LaZn3N3 (P63/mmc), Al substituting for Zn (4-fold site), 1 in 18
functional: r2SCAN
calculated maximum gap around the Fermi energy: 0.822 eV
calculated gap between the highest occupied and lowest unoccupied levels: 0.000 eV

SrCuSF (P4/nmm)
functional: DD-r2SCANH
calculated maximum gap around the Fermi energy: 3.589 eV
calculated gap between the highest occupied and lowest unoccupied levels: 3.589 eV
experimental value: band gap 3.1 eV

alpha-germanium telluride, Ru on the Ge site (Ru(Ge)), 1 of 16 replaced
functional: DD-RSH-CAM
calculated maximum gap around the Fermi energy: 0.544 eV
calculated gap between the highest occupied and lowest unoccupied levels: 0.544 eV
experimental value: undoped GeTe (distorted rock salt, R3m): band gap 0.6 eV

LiH₂AsOF₆ (No. 74), neutral missing Li atom (v(Li)), calculated in a cell of 44 atoms
functional: r2SCAN+rVV10
calculated maximum gap around the Fermi energy: 5.628 eV
calculated gap between the highest occupied and lowest unoccupied levels: 0.000 eV